Computed values

- cubic PbTiO₃: r2SCAN+rVV10 E_f -2.6 eV per atom [measured: PbTiO3 (P4mm): formation enthalpy = -1194 kJ/mol (298 K, Kubaschewski's thermochemical tables)]
- Tl₂Ti₂O₇ (space group Fd3̄m): r2SCAN+rVV10 volume per atom 12 A^3/atom
- LiCu3ZnSi2S7 (space group P1): HSE volume per atom 18 A^3/atom
- Ga₂Al₄O₉ (space group P3̄c1): G₀W₀@r2SCAN theoretical G₀W₀ quasiparticle band gap 7.83 eV
- Sr₃In (space group Pnma): r²SCAN K_0 18 GPa
- Ta₂AlC (space group R3̄m): r²SCAN volume per atom 14 A^3/atom
- BaSrTa₂O₇ (space group Immm): r²SCAN K_0 132 GPa
- MgSc2O4 (space group Fd-3m): HSE theoretical electronic band gap 5.8 eV
- DyAlO3 (space group Pnma), ion: H, by: interstitial, directions: 3: a learned potential (on structures that it relaxed and DFT didn't) E_m (H_i, 3D, MLIP) 0.65 eV
- L12 LaPb₃: r²SCAN volume per atom 30 A^3/atom [measured: volume = 29.52 Å³/atom (diffraction)]
- Zr₃SbO₈ (space group P1): r²SCAN total magnetic moment per atom 0.0 Bohr magnetons per atom
- Cd4Ti8N7 (space group P4mm): r²SCAN theoretical electronic band gap 0.0 eV
- YCI (space group P21/c): rev-vdW-DF2 total magnetic moment per atom 0.0 Bohr magnetons per atom
- PtGa (space group P213), (201) surface: r²SCAN surface energy γ 1.3 J/m²
- GaTeCl (space group Pnnm): r2SCAN+rVV10 mass per unit volume 4.49 g/cm3, decomposition energy (negative if stable) -53 meV per atom, cohesive energy per atom 3.16 eV per atom [measured: GaTeCl (phase not stated): density = 4.17 g/cm³]
- Na₃Li(SO₄)₂(011) surface (space group P1̄): r2SCAN+rVV10 semilocal IP 5.37 eV, electron affinity (semilocal DFT) -0.83 eV
- CoNi₃Pt₂ (space group Pm): r²SCAN theoretical electronic band gap 0.0 eV
- NaLiPtCuSn2 (space group P21/c): r²SCAN K_0 58 GPa
- AsTeSe (space group C2/m): r2SCAN+rVV10 volume per atom 28 A^3/atom
- K₂Zn₂PdO₄ (space group P4₂/m): r²SCAN volume per atom 15 A^3/atom
- Na₃Ga₃SiSe₈ (space group P4/nbm): r2SCAN+rVV10 volume per atom 24 A^3/atom
- Sn₃Ta₂NbSe₆ (space group P6₃): HSE theoretical electronic band gap 0.0 eV
- Y₂I₂Cl(201) surface (space group C2/m): r2SCAN+rVV10 surface energy γ 0.2 J/m²
- Mg2ZnO3 (space group C2/m): r2SCAN, without spin-orbit coupling, over all directions average electron effective mass 0.33 m_e
- sulvanite-type Cu₃VTe₄ (space group P4̄3m): r²SCAN total magnetic moment per atom 0.0 Bohr magnetons per atom
- MnHf₂₉N₄₀ (space group Cm), neutral N-site vacancy: r²SCAN vacancy-induced change in total magnetic moment 1 μ_B
- Sr16Bi7PdSc7HfO48 (space group P-1), (1-10) surface: r²SCAN surface energy γ 1.2 J/m²
- LaCoAl (space group P4/nmm): r²SCAN mass per unit volume 5.57 g/cm3, decomposition energy (negative if stable) 55 meV per atom, cohesive energy per atom 4.40 eV per atom
- Ge₃Se₅ (space group P3̄m1): r²SCAN E_f -0.2 eV per atom
- KTcO₃ (space group Pm3̄m): r2SCAN+rVV10 volume per atom 12 A^3/atom
- TcSb₂ (space group Pnnm): r²SCAN mass per unit volume 8.42 g/cm3, decomposition energy (negative if stable) 38 meV per atom, cohesive energy per atom 3.84 eV per atom, density of states at the Fermi energy 0.31 per eV per atom
- RbSc₃Hf₂N₆ (space group P3̄m1): r²SCAN shear modulus G 109 GPa, modulus of elasticity 270 GPa